Crystal	Space group	Case	lab value	Functional	Remark	V/N [Å³/atom]
LuLaF6	P2/m, No. 10	-	-	DFT (PBEsol)	doubtful	16
beta-disodium disulfide	-	started as P63/mmc	NaS (R-3m): volume 26.23 Å³/atom (diffraction)	DFT (PBE)	-	23
SnNaFBr2	P4/mmm, No. 123	-	-	PET-MAD-S 1.6 (machine-learned potential)	-	31
Fe4Mn	I4/mmm, No. 139	-	-	MEAM (force field)	doubtful: it relaxed to a cell whose proportions differ from the given one's by over 8%	12
Mo4Cu4NaK3N8	I-4m2, No. 119	at 4.5 GPa	-	PET-OMAD-S (machine-learned potential)	-	15
SnAgLi2	Fm-3m, No. 225	-	volume 17.68 Å³/atom (diffraction)	PET-OMat-S (machine-learned potential)	-	17
TaHf4	P-3m1, No. 164	at 0.5 GPa	-	MACE-MPA-0 (machine-learned potential)	-	22
LiPd2Cu	Fm-3m	-	-	PET-OMAD-S (machine-learned potential)	-	13
In	I41/amd	-	In (I4/mmm): volume 26.02 Å³/atom (diffraction)	DFT (PBEsol)	-	27
B6N5P	Cm, No. 8	-	-	MACE-MPA-0 (machine-learned potential)	-	7
GaInP2	P3m1, No. 156	-4.5% biaxial strain in the (0001) plane	-	MACE-MPA-0+D3(BJ) (machine-learned potential)	-	22
SrFe2ZrO6	Imm2	-0.5% biaxial strain in the (001) plane	-	MACE-MPA-0 (machine-learned potential)	-	12